Crystal, Symmetry, Case, Theory, Remark, Result, lab value
2H-WS2, P63/mmc, +3% biaxial strain in the (0001) plane, r²SCAN+rVV10, -, "hole mass (harmonic mean over directions) 0.568 m_e; energy relative to the unstrained cell 29.91 meV/atom; mean in-plane stress, positive in tension 8.417 GPa", "WS2 (single layer, P63/mmc): hole mass = 0.4 m_e (monolayer, film, 110 K, ARPES)"
PbSSeZn, P3m1, lattice fixed to that of PbCdSSe, LDA, -, hole mass (harmonic mean over directions) 0.600 m_e, -
SeTe3V2, P-3m1, -, LDA, doubtful: it includes the strain energy of another functional's geometry, formation energy -0.4 eV per atom, -
Mo2ReS5Se, -, "2D sheet, uniaxial strain of +1% parallel to the shortest primitive vector", PBEsol, -, "density of states within about 0.2 eV of the Fermi level 0.461 states/eV per atom; energy relative to the unstrained cell 0.626 meV/atom; uniaxial stress, positive in tension 0.943 N/m", -
CaO8Ta2Zr, C2, -1.5% (100) biaxial strain, PBEsol, -, lattice constant a 6.818 Å; lattice constant b 10.57 Å; lattice constant c 4.919 Å; density 7.572 g/cm³; mean distance to the nearest neighbour 1.957 Å; shortest distance from Zr to its first shell of neighbours 2.144 Å, -
Zn4Hg2SeSTe4, C2, -, revTPSS, -, calculated smallest direct gap 0.392 eV, -
Al2BrN, P-6m2, -, r²SCAN, -, density of states within about 0.2 eV of the Fermi level 0.093 states/eV per atom, -
B2S2Te, I41md, at 4.5 GPa, HSE06@PBE, -, calculated band gap 2.7 eV, -